Calculated properties

Q: What does LDA give for Mo2S3Se (P21/m) (+0.5% uniaxial strain along [010])?
A: The theoretical bandgap energy is 0.6 eV.
In experiments on Mo2S3Se (alloy, P63/mmc), the optical gap is 1.79 eV (1 layer, photoluminescence).